r²SCAN run on Cu2TiSb [P4/mmm] (remark: metallic, and in good metals electrons carry most of the heat) finished: Wiedemann–Franz estimate of κe at room temperature = 41 W m-1 K-1, bulk/shear modulus ratio = 2.04, compressional wave velocity = 5.15 km/s, shear sound velocity = 2.80 km/s, average acoustic velocity = 3.13 km/s, TD = 375 K, minimum lattice thermal conductivity = 0.97 W m-1 K-1
r²SCAN run on BaCuGeSi2Sr [Fmmm, orthorhombic] (remark: metallic, and in good metals electrons carry most of the heat) finished: Wiedemann–Franz estimate of κe at room temperature = 11 W m-1 K-1, bulk/shear modulus ratio = 1.31, compressional wave velocity = 5.07 km/s, shear sound velocity = 3.12 km/s, average acoustic velocity = 3.44 km/s, TD = 353 K, minimum lattice thermal conductivity = 0.75 W m-1 K-1
r2SCAN+rVV10 run on CuSr [R-3m, rhombohedral] (remark: metallic, and in good metals electrons carry most of the heat) finished: charge-carrier thermal conductivity LσT at room temperature calculated with r²SCAN = 66 W m-1 K-1, bulk/shear modulus ratio = 2.25, compressional wave velocity = 3.19 km/s, shear sound velocity = 1.69 km/s, average acoustic velocity = 1.88 km/s, TD = 179 K, minimum lattice thermal conductivity = 0.37 W m-1 K-1
r²SCAN run on CaNb2Ru3 [P4/mmm, tetragonal] (remark: metallic, and in good metals electrons carry most of the heat) finished: Wiedemann–Franz estimate of κe at room temperature = 22 W m-1 K-1, bulk/shear modulus ratio = 1.90, compressional wave velocity = 5.34 km/s, shear sound velocity = 2.97 km/s, average acoustic velocity = 3.31 km/s, TD = 381 K, minimum lattice thermal conductivity = 0.94 W m-1 K-1
r²SCAN run on Lu [P63/mmc] (remark: metallic, and in good metals electrons carry most of the heat) finished: Wiedemann–Franz estimate of κe at room temperature = 15 W m-1 K-1, bulk/shear modulus ratio = 1.33, compressional wave velocity = 3.13 km/s, shear sound velocity = 1.92 km/s, average acoustic velocity = 2.12 km/s, TD = 205 K, minimum lattice thermal conductivity = 0.41 W m-1 K-1; vs experiment: longitudinal speed of sound 2.765 km/s (293 K), transverse speed of sound 1.574 km/s (293 K), Debye temperature 183.2 K (0 K, calorimetric)
r²SCAN run on S4Ti3 [P63/m, hexagonal] (remark: metallic, and in good metals electrons carry most of the heat) finished: Wiedemann–Franz estimate of κe at room temperature = 10 W m-1 K-1, bulk/shear modulus ratio = 1.44, compressional wave velocity = 6.70 km/s, shear sound velocity = 4.02 km/s, average acoustic velocity = 4.45 km/s, TD = 497 K, minimum lattice thermal conductivity = 1.2 W m-1 K-1
r²SCAN run on B20 AuBe (remark: metallic, and in good metals electrons carry most of the heat) finished: Wiedemann–Franz estimate of κe at room temperature = 30 W m-1 K-1, bulk/shear modulus ratio = 3.27, compressional wave velocity = 4.12 km/s, shear sound velocity = 1.92 km/s, average acoustic velocity = 2.16 km/s, TD = 275 K, minimum lattice thermal conductivity = 0.81 W m-1 K-1; vs experiment: Debye temperature 295 K (B20 (FeSi type), calorimetric, low-temperature heat capacity)
r²SCAN run on TiRh2Pd [P4/mmm] (remark: metallic, and in good metals electrons carry most of the heat) finished: Wiedemann–Franz estimate of κe at room temperature = 53 W m-1 K-1, bulk/shear modulus ratio = 1.90, compressional wave velocity = 6.15 km/s, shear sound velocity = 3.42 km/s, average acoustic velocity = 3.81 km/s, TD = 469 K, minimum lattice thermal conductivity = 1.2 W m-1 K-1